Computed values

According to GGA-PBE, Re₃B [Cmcm] (-1.6% axial strain in the [100] direction) has a mean atomic volume of 12.5 Å³/atom. In the lab, unstrained Re3B (Cmcm) shows a volume of 12.21 Å³/atom (diffraction). According to GGA-PBE, Fe₂PtPd [Pmm2] (ferromagnetic) has a net spin moment of 1.59 Bohr magnetons per atom. At the DFT-LDA level, NaFeO2 [R-3m] (spins alternating (11-20) planes) shows a mean atomic volume of 9.0 Å³/atom. In experiments on NaFeO2 (Pna21), the volume is 13.60 Å³/atom (diffraction). At the HSE level, a 2D slab of ordered Sb₂Se₁.₅Te₁.₅ shows a computed band-gap energy of 0.98 eV. At the RPBE level, a 2D slab of MnFeBr₄ (uniaxially strained in-plane by +4%, normal to a shortest lattice vector) shows an electron work function of 4.88 eV. According to EAM (force field), NiCu [P-6m2] has a mean atomic volume of 11.5 Å³/atom. At the DFT-LDA level, Cs2Zn3N2Te [P6/mmm] shows an electron effective mass of 0.22 m_e. At the GGA-PBEsol level, CaMnO3 [Pm-3m] (at 5 GPa) shows a maximum local spin moment of 2.142 Bohr magnetons. As measured, CaMnO3 (orthorhombic perovskite, Pnma) at ambient pressure has an ordered moment of 2.75 μB (for Mn). At the GGA-PBEsol level, TaWC [P3m1] shows a mean atomic volume of 12.9 Å³/atom. According to GGA-PBE, InGaAlP₃ [Cm] (-4.5% axial strain in the [010] direction) has a longest P–X distance (X = first-shell neighbor) of 2.570 Å and a mean transverse strain ε_trans of 1.066 %. At the r²SCAN level, La₄LuSc₃O₁₂ [P-1] (shear strain of +3% between the [010] and [100] directions) (remark: doubtful) shows a harmonic mean of the directional hole effective masses of 1.198 m_e. At the PW91 level, rutile VO2 [P42/mnm] shows a mean density of states in a window of roughly ±0.2 eV centred on EF of 0.512 states/eV per atom, a spin polarization P close to the Fermi level of 96.53 % and a maximum local spin moment of 0.944 Bohr magnetons. At the PET-MAD-S 1.6+D3(BJ) (machine-learned potential) level, BiSb₃S₂Te₄ [Cm] shows a ΔHf of -0.22 eV/atom. According to PET-MAD-S 1.6 (machine-learned potential), δ-TiH2 [Fm-3m] (-2.4% uniaxial strain along [111]) (remark: without LO-TO splitting) has a highest-frequency Γ mode without LO–TO splitting of 1361 cm-1. According to GLLB-SC, ordered GaP₀.₅As₀.₅ [Cm] ((100)-plane biaxial strain: -3%) has an electron effective mass of 0.35 m_e. According to GGA-PBE, PbSn₄Se₅ [I4/mmm] ((001)-plane biaxial strain: -1.2%) has a mean atomic volume of 28.0 Å³/atom.